Simulation summary

Formula  Space group  Method  Result  measured
EuMnSbF  P4/nmm, No. 129  DFT (r2SCAN)  mean atomic volume 21.4 Å³/atom  volume = 21.93 Å³/atom (293 K, diffraction)
Na5Mn2BiP2  Cmcm  r²SCAN+rVV10  mean atomic volume 24.9 Å³/atom  -
Ba2CrAmO6  Fm-3m, No. 225  r²SCAN+U  maximum local magnetic moment 3.85 μB; net magnetization 0.08 T; energy gain of the FM state over the most stable alternative spin configuration -50 meV per magnetic atom  -
Nb3SbTe3  P6_3/m, No. 176  r²SCAN+rVV10  enthalpy of formation -0.50 eV per atom  -
Ti(SeO3)2  P2_1, No. 4  r²SCAN+rVV10  mass density 4.13 g/cm^3; energy above the convex hull of competing phases 10 meV atom⁻¹; E_coh per atom 4.71 eV per atom  -
TaRh3H  Pm-3m, No. 221  DFT (r2SCAN)  mean atomic volume 12.0 Å³/atom  -
Rb3(BF4)F2  P-42_1m, No. 113  DFT (r2SCAN)  mean atomic volume 19.1 Å³/atom  -
CsBe4AsP2  P4/mmm, No. 123  r²SCAN+rVV10  mass density 3.63 g/cm^3; E_coh per atom 3.73 eV per atom  -
orthorhombic perovskite YbCrO3  -  DFT (r2SCAN)  mass density 8.52 g/cm^3; energy above the convex hull of competing phases -39 meV atom⁻¹; E_coh per atom 5.80 eV per atom  -
Fe3C-type Pt3Si  -  DFT-PBE  mass density 16.78 g/cm^3; energy above the convex hull of competing phases 29 meV atom⁻¹; E_coh per atom 5.80 eV per atom; density of states at the Fermi energy 0.21 per eV per atom  density = 17.19 g/cm³ (β, CFe3 type)
zinc-blende CdS  -  DFT (r2SCAN)  magnetization M 0.00 μB per atom  -
RhTeI  C2/m  r²SCAN+rVV10  enthalpy of formation -0.42 eV per atom  -